formula & space group & system & theory & remark & result & observed \\
\hline
face-centered cubic ruthenium(111) surface & - & 4.3 Å slab & PBEsol & - & surface energy 2.64 J/m^2 & - \\
trigonal Hg$_3$S$_2$Te & No. 156 & - & PBE & - & ΔE$_f$ -0.12 eV atom⁻¹ & - \\
Ti2NbCN2 & P-3m1 & - & PBE & - & cell length a 3.055 Å; cell parameter along the c axis 7.562 Å & - \\
MoRe3S4Te4 & R3m & - & SCAN & doubtful & D(E) averaged from about 0.4 eV below to about 0.4 eV above E$_F$ 0.247 states/eV per atom & - \\
HfZrO4 & Pmmn & (010) surface, 5.4 Å film & PBE & - & ionisation energy 4.90 eV & - \\
orthorhombic SiGe & No. 51 & - & PBE & - & cell length a 3.957 Å; b lattice parameter 3.964 Å; cell parameter along the c axis 5.604 Å; crystal density 3.805 g/cm³; ⟨d$_{NN}$⟩ 2.406 Å; average bond length from Ge to its 4 closest atoms 2.446 Å & - \\
GaAlAsBi & R3m & (11-20) surface, 6.5 Å film & PBE & - & ⟨d$_{NN}$⟩ 2.560 Å; z$_{max}$ − z$_{min}$ of the slab's atomic positions 5.138 Å; minimum atomic pair distance r$_{min}$ 2.460 Å & - \\
monoclinic Ba-Ca compound BaCa$_5$(010) surface & No. 12 & 12.0 Å slab & PBE+D4 & - & calculated band gap 0.00 eV & - \\
aluminum antimonide(110) surface & - & 8.8 Å slab & LAK & - & ionisation energy 5.06 eV & ionisation energy 5.22 eV (single crystal, (110) face, 2e+17 carriers per cm³, 300 K, p-type, photoemission threshold) \\
trigonal ZrSeTe & No. 164 & - & PBE+D3(BJ) & - & D(E) averaged from about 0.2 eV below to about 0.2 eV above E$_F$ 0.257 states/eV per atom & - \\
monoclinic NiPt$_3$Si$_4$ (nickel platinum silicide) & No. 6 & - & r2SCAN & - & atomic volume 14.3 Å³ per atom & - \\
TaNO & C2/m & (001) surface, 6.4 Å film & PBE & doubtful: it includes the strain energy of another functional's geometry & surface energy 1.04 J/m^2 & - \\
trigonal Mg-Y-Ag compound MgYAg & No. 157 & $\mathrm{Ag_{Y}}$[0] center, 27 atoms/cell & r2SCAN & - & mean outward relaxation of the nearest neighbours around the defect -0.095 Å; largest atomic shift in the host crystal 0.240 Å & - \\
cubic calcium titanate & - & - & PBEsol & - & G$_H$ 111.0 GPa; E$_{VRH}$ 278.8 GPa; C$_{11}$ 367.0 GPa; C$_{12}$ 101.7 GPa; C$_{44}$ 98.56 GPa & CaTiO3 (perovskite, Pnma): shear modulus 104 GPa (isotropic aggregate value) \\
β-silicon nitride & No. 176 & $\mathrm{S_{N}}$ center (site 1 of 2), 1 in every 24 substituted & PBE & doubtful: it includes the strain energy of another functional's geometry & substitution energy 5.72 eV & - \\
tetragonal aluminum tantalate & No. 109 & $\mathrm{Zn_{Al}}$ center, 1 in every 6 substituted & MACE-MPA-0+D3(BJ) (machine-learned potential) & - & substitution energy 5.21 eV & - \\
rhombohedral CdZnO$_2$ (cadmium zinc oxide) & No. 160 & - & PBEsol & - & cell length a 3.353 Å; cell parameter along the c axis 17.00 Å & - \\
orthorhombic Hg$_2$GeO$_4$ & No. 70 & 2D sheet, 2-layer & LDA & - & EA 4.80 eV & - \\
orthorhombic NbW$_3$Se$_8$ (niobium tungsten selenide) & No. 25 & $\mathrm{V_{Se}}$[0] center (site 2 of 4), 24 atoms/cell & r²SCAN+D3(BJ) & - & mean outward relaxation of the nearest neighbours around the defect -0.190 Å; largest atomic shift in the host crystal 0.261 Å & - \\
monoclinic Nb-W compound NbW$_6$(110) surface & No. 12 & 4.4 Å slab & PBE & - & electron work function 4.52 eV & - \\
orthorhombic SnGeO$_4$ & No. 65 & - & PBE & doubtful: it includes the strain energy of another functional's geometry & ΔE$_f$ -1.40 eV atom⁻¹ & - \\
rhombohedral BaFe$_2$HfO$_6$ (barium iron hafnium oxide) & No. 146 & $\mathrm{Co_{Fe}}$ center (6-fold site), 1 in every 6 substituted & PBE & - & cell length a 5.479 Å; cell parameter along the c axis 14.56 Å; ⟨d$_{NN}$⟩ (dopant site, 6-fold coordination) 2.102 Å; change in average atomic volume -0.524 % & - \\
AlN & F-43m & (110) surface, 6.2 Å film & r2SCAN & - & ionisation energy 5.98 eV & AlN (P63mc): ionisation energy 9.5 eV (air-exposed epitaxial film, unchanged after sputter and anneal, synchrotron ARUPS) \\
trirutile magnesium tantalate & - & $\mathrm{Mo_{Ta}}$ center, 1 in every 8 substituted & PBE & - & calculated largest spacing between adjacent energy levels near the Fermi level 1.641 eV; calculated E$_{LUMO}$ − E$_{HOMO}$ 0.186 eV & MgTa2O6 (P42/mnm): optical gap 4.28 eV (at an unstated temperature, from the absorption edge in transmission, on a single crystal) \\
4H-Ag & P63/mmc & (0001) surface, 12.1 Å film & PBEsol & - & surface energy 0.97 J/m^2 & Ag (phase not stated): mean surface energy 1.12 J/m² (at melting point) \\
monoclinic InGa$_2$P$_3$ (indium gallium phosphide) & No. 8 & - & PBEsol & - & atomic volume 21.8 Å³ per atom & - \\
Sc3In2GaN6 & C2/m & (010) surface, 9.6 Å film & PBEsol & - & ⟨d$_{NN}$⟩ 2.113 Å; z$_{max}$ − z$_{min}$ of the slab's atomic positions 7.935 Å; minimum atomic pair distance r$_{min}$ 2.000 Å & - \\
rhombohedral carbon(10$\bar{1}$1) surface & No. 148 & H-capped slab of thickness 7.1 Å & HSE06@PBE & - & calculated band gap 4.04 eV & bulk C (phase not stated): band gap 5.4 eV \\
monoclinic InGaScAlO$_6$ & No. 8 & - & PBEsol & - & ΔE$_f$ -2.57 eV atom⁻¹ & - \\
2H-TaS2 & P63/mmc & - & PBE+D3(BJ) & - & D(E) averaged from about 0.2 eV below to about 0.2 eV above E$_F$ 0.740 states/eV per atom & - \\
Hg8SeSTe6 & Amm2 & - & PET-OMat-S (machine-learned potential) & - & G$_H$ 13.73 GPa; E$_{VRH}$ 36.64 GPa; frequency of the highest optical mode at Γ in the computed cell 204.5 cm-1; mixing enthalpy with respect to I$\bar{4}$2m Hg$_4$STe$_3$ and I$\bar{4}$2m Hg$_4$SeTe$_3$ 0.627 meV per atom; Voigt-Reuss-Hill Poisson ratio ν$_{VRH}$ 0.334; aggregate compressional wave velocity V$_P$ 2.727 km/s & - \\
Ge4Si3C & R3m & neutral Si-on-C antisite, 32-atom cell, from the pure elements & PET-OMat-S (machine-learned potential) & - & energy of formation -2.71 eV & - \\